Computed values

Crystal & Space group & Case & Theory & Remark & Result & measured \\
\hline
D022 VAl3 & I4/mmm & - & rev-vdW-DF2 & - & heat of formation -0.28 eV atom⁻¹ & formation enthalpy -0.288 eV per atom (at 298 K, by calorimetry) \\
amorphous Ga-Zn-O with Ga:Zn = 1:2 & - & O atom (bonded to 1 Ga and 3 Zn; 2.76 Å from the defect) at interstitial H (charge -1; as a hydroxyl; nearest metals Ga at 2.3 Å, Zn at 2.4 Å, Ga at 2.7 Å, Ga at 2.8 Å and Zn at 2.9 Å) & r²SCAN & such values missed their lab check; a learned potential made the glass; metals trap two of the electrons, and in HSE06 such forms are almost never as stable as charge +1 & C_Q (e²qQ/h) of ¹⁷O 1.94 MHz; asymmetry η$_{Q}$ of the quadrupole coupling tensor 0.53 & - \\